Computed values

Formula & Symmetry & System & Functional & Remark & Result & observed \\
\hline
hexagonal Mn3Sn & P6_3/mmc, no. 194 & Au_Sn center, 1 of 6 replaced & r2SCAN & - & substitution energy -0.25 eV & - \\
Au5Cu2(001) surface & C2/c, no. 15 & 10.9 Å thick film & HSE03 & - & computed band gap 0.00 eV & - \\
Hf3NbAl2C2 & P3m1, no. 156 & C_i[0] center, 32-atom supercell & PBEsol & - & density of states within about 0.4 eV of the Fermi level 0.369 states/eV per atom & - \\
Ti4Pd2Si3Ge & Amm2 & - & PET-OMAD-S (machine-learned potential) & - & formation energy -0.83 eV/atom & - \\
MgZr4Cu & P4/mmm, no. 123 & Zr_Cu[0] center, 24-atom supercell & HSEsol & - & density of states within about 0.4 eV of the Fermi level 0.761 states/eV per atom & - \\
Fr2KRuF6 & Fm-3m, no. 225 & Ru_i[0] center, 30-atom supercell & r2SCAN & - & density of states within about 0.4 eV of the Fermi level 0.205 states/eV per atom; spin polarisation near the Fermi level -81.75 %; net spin moment of the cell 5 μB; largest spin moment on one atom 2.331 μB & - \\
Fr2NiH2F2 & Fmmm, no. 69 & - & r2SCAN & - & volume 24.5 Å³/atom & - \\
Cd2HgSe2Te(11-20) surface & P3m1, no. 156 & 6.6 Å thick film & r2SCAN & - & electron affinity 4.01 eV & - \\
Pb3Zr2TiO9 & Amm2, no. 38 & - & TPSS & - & computed widest gap near the Fermi level 2.780 eV; computed gap between filled and empty levels 2.780 eV & - \\
TaMoSe4 & Pmma, no. 51 & - & r2SCAN+D3(BJ) & - & density of states within about 0.4 eV of the Fermi level 0.513 states/eV per atom & - \\
Cu3Nb2O8 & P-1 & In substituting for Cu (site 1 of 2), 1 in 6 & PBE0 & not the ground state; doubtful: the cell isn't fully relaxed & computed widest gap near the Fermi level 1.754 eV; computed gap between filled and empty levels 0.917 eV; net spin moment of the cell 4 μB; largest spin moment on one atom 0.767 μB & Cu3Nb2O8 (P-1): band gap 2.5 eV (film, 145 nm, 295 K, UV-vis absorption edge) \\
TaNb3AsP3 & Cm, no. 8 & - & r2SCAN & - & density of states within about 0.4 eV of the Fermi level 0.211 states/eV per atom & - \\
TiHg2Cd & P4/mmm, no. 123 & Hg_Ti[0] center, 32-atom supercell & PBEsol & - & density of states within about 0.4 eV of the Fermi level 0.726 states/eV per atom; spin polarisation near the Fermi level -1.94 %; net spin moment of the cell 3.554 μB; largest spin moment on one atom 0.926 μB & - \\
Mg2La3In & C2/m, no. 12 & - & r2SCAN & - & density of states within about 0.4 eV of the Fermi level 0.920 states/eV per atom & - \\
BaRhBiO6 & P312 & (11-20) surface, 10.8 Å film & BEEF-vdW & - & largest spin moment on one atom 0.660 μB & - \\
Y2Ge2O7 (yttrium digermanate) & C2/m, no. 12 & - & PBEsol & - & volume 14.0 Å³/atom & Y2Ge2O7 (P41212): volume 13.02 Å³/atom (diffraction) \\
TaRu3Si2(101) surface & P4/mmm, no. 123 & 11.1 Å thick film & optB88-vdW & - & work function 4.63 eV & - \\
Ta3Co & Pm-3n, no. 223 & - & PBEsol & - & density of states within about 0.4 eV of the Fermi level 0.775 states/eV per atom & - \\
LaH2Cl & R-3m, no. 166 & two-dimensional crystal, layer number N = 1 & HSE06+D3 & - & ionization energy 6.61 eV & - \\
Co2Pt3 & Fmmm & - & PBEsol & doubtful: it relaxed to a cell whose proportions differ from the given one's by over 8% & computed band gap 0.00 eV & - \\
InSb3Se2Te4 & Pm, no. 6 & - & HSEsol & - & computed band gap 0.60 eV & - \\
AgCuAl2Se4 & I-42m, no. 121 & - & PET-OMat-S (machine-learned potential) & without LO-TO splitting & highest zone-center phonon frequency 371 cm-1 & - \\
Ca2Pt3PdZn4 & C222, no. 21 & Cu_Zn center (site 2 of 3), 1 of 12 replaced & PBEsol & doubtful: it relaxed to a cell whose proportions differ from the given one's by over 8% & substitution energy 0.65 eV & - \\
Hf6CN5 & R-3 & P substituting for N (site 1 of 3), 1 in 20 & mTASK & - & density of states within about 0.4 eV of the Fermi level 0.185 states/eV per atom & - \\